[DFT-PBEsol] GaAlN2 (gallium aluminum nitride) (space group Pm, No. 6), +2.4% equibiaxial strain in (010): volume = 11.3 Å³ per atom
[PET-MAD-S 1.6 (machine-learned potential)] intermetallic LuIn2Al (space group P4/mmm, No. 123) (remark: without LO-TO splitting): top optical phonon = 204 cm⁻¹
[DFT-PBEsol] Be2LaN2Cl (space group P-6m2, No. 187): computed smallest direct gap = 1.399 eV
[DFT-PBE] GaAlSb2 (gallium aluminum antimonide) (space group P-4m2, No. 115), -2% equibiaxial strain in (001): lattice constant a = 4.319 Å, lattice constant c = 6.316 Å, density = 4.796 g/cm³, mean distance to the nearest neighbour = 2.674 Å, shortest distance from Al to its first shell of neighbours = 2.677 Å, longest distance from Al to its first shell of neighbours = 2.677 Å
[revPBE+SOC] intermetallic WPt (space group P4/mmm, No. 123), uniaxial strain ε = -1.5% along [110]: density of states within about 0.2 eV of the Fermi level = 0.700 states/eV per atom, mean Fermi velocity = 4.419 10⁵ m/s
[PBE+D3(BJ)] Al4P3As (space group R3m, No. 160), shear strain of +3% between the [0001] and [11-20] directions: computed band gap = 1.23 eV
[DFT-PBE] La3YO6 (lanthanum yttrium oxide) (space group P3m1, No. 156), +0.5% equibiaxial strain in (0001): lattice constant a = 3.901 Å, lattice constant c = 12.16 Å, density = 6.232 g/cm³, mean distance to the nearest neighbour = 2.389 Å, shortest distance from La to its first shell of neighbours = 2.336 Å, longest distance from La to its first shell of neighbours = 2.685 Å
[DFT-PBE] Hg4Cr2As3I3 (space group Pm), no spin: computed band gap = 0.00 eV
[PET-OMat-S (machine-learned potential)] HgGa2Te4 (space group I-4): volume = 33.8 Å³ per atom
[DFT-PBE] intermetallic Au2Cu2In3Sn (space group Pmm2, No. 25): lattice constant a = 3.717 Å, lattice constant b = 4.214 Å, lattice constant c = 10.37 Å, density = 10.06 g/cm³, mean distance to the nearest neighbour = 2.745 Å
[RPBE] HfWN2 (hafnium tungsten nitride) (space group P-6m2, No. 187), P-6m2 atomic arrangement with 62% mixed pairs (remark: doubtful: it includes the strain energy of another functional's geometry): energy relative to the P-6m2 order with 25% unlike pairs = -67.34 meV/atom
[WC] HfNbCrN3 (hafnium niobium chromium nitride) (space group P3m1, No. 156), uniaxial strain ε = +2% along [0001]: density of states within about 0.2 eV of the Fermi level = 0.349 states/eV per atom, spin polarisation near the Fermi level = -8.27 %, largest spin moment on one atom = 2.127 μB
[DFT-r2SCAN] Mo2SSe3, 2D slab, both in-plane lattice constants changed by -0.75%: hole mass (harmonic mean over directions) = 0.610 m_e, energy relative to the unstrained cell = 1.863 meV/atom, mean in-plane stress, positive in tension = -1.172 N/m
[DFT (LDA)] Hf3TiN4 (hafnium titanium nitride) (space group Imm2, No. 44): energy of formation = -2.11 eV per atom
[PET-OMAD-S+D3(BJ) (machine-learned potential)] HfGeTe4 (space group Cmc2_1, No. 36), +0.75% equibiaxial strain in (010): volume = 26.3 Å³ per atom [measured: unstrained HfGeTe4 (Cmc21): volume 29.03 Å³/atom (290 K, diffraction)]
[PET-OMat-S (machine-learned potential)] PbIn2ZrO6 (lead indium zirconium oxide) (space group R32, No. 155), P = 4.5 GPa: volume = 13.5 Å³ per atom